r2SCAN predicts that the (310) facet of MnV₂O₄ (space group Fd3̄m, #227) (remark: may be polar) has a surface energy γ of 1.51 J m-2.
r2SCAN predicts that Ga₈Ta₇VF₄₈ (space group P1, #1) has a V/N of 16.9 Å3/atom.
PET-MAD gives the (111̄) facet of Sr₂FeTaO₆ (space group P2₁/c, #14) a non-dissociative H₂ adsorption energy for structures optimised and evaluated with a machine-learning interatomic potential of -0.18 eV.
G0W0 from r2SCAN, before the exciton gives SrIn2P2 (space group P63/mmc) a theoretical E_g (G0W0, no excitonic correction) of 1.12 eV.
r2SCAN gives the (0001) facet of YCu₃S₃ (space group R3̄, #148) an ionization potential of 4.41 eV.
r2SCAN predicts that YPt₈P₂ (space group C2/m, #12) has a V/N of 16.2 Å3/atom.
r2SCAN+D4 gives the (201̄) facet of SbTeSe (space group C2/m, #12) an ionization potential of 4.61 eV.
r2SCAN gives SrZnSb₂ (space group Pnma, #62) a formation enthalpy of -0.69 eV atom⁻¹.
r2SCAN predicts that the point defect Clᵢ in Ti₅Ge₄ (space group Pnma, #62) has a single-atom chlorine binding energy in the host of -1.93 eV, a relaxation volume of one Cl interstitial of 21.3 Å3 and a Δμ_tot of the cell upon incorporation of a single Cl atom of 0.00 Bohr magnetons.
r2SCAN predicts that La₃Si₄ (space group Immm, #71) has a density ρ of 5.23 g/cm3, a decomposition energy ΔE_d (compound minus competing phases) of -6 meV atom⁻¹, an atomization energy per atom of 5.13 eV atom⁻¹ and a total DOS at the Fermi energy of 0.53 per eV per atom.
r2SCAN predicts that the (010) facet of Ca₇In₃O₂ (space group Cmmm, #65) (remark: on the Ca2O side of (010), next to Ca and In) has a r2SCAN dissociative adsorption energy of H₂ (adjacent fragments) of -0.93 eV.
r2SCAN gives La₅Ir₂O₁₂ (space group C2/m, #12) a V/N of 15.4 Å3/atom.
a Pourbaix diagram (r2SCAN, with tabulated energies of ions and oxides) predicts that Th2S3-type Ti2O3 (space group Pnma) (pH: 7) has a Gibbs free energy relative to the stable Pourbaix phases at 1.23 V and pH 7 of 0.71 eV atom⁻¹, a fraction of non-O, non-H atoms dissolved or released as gas at pH 7 and 1.23 V of 0.00 % and a volume ratio of oxygen-containing solid products to the parent phase at pH 7 and 1.23 V of 1.4.
r2SCAN predicts that the (120) facet of HfGa (space group Pbcm, #57) has a surface energy γ of 1.89 J m-2.
r2SCAN gives SmZnTl (space group P6₃/mmc, #194) a formation enthalpy of -0.44 eV atom⁻¹.
the study of a defect (r2SCAN, against HSE06's band edges) gives the point defect Pd(Si) in Cu₂ZnSiTe₂S₂ (space group C2, #5) an energy of formation of the defect with the Fermi energy at the gap centre, in the growth limit that favours it of 1.98 eV.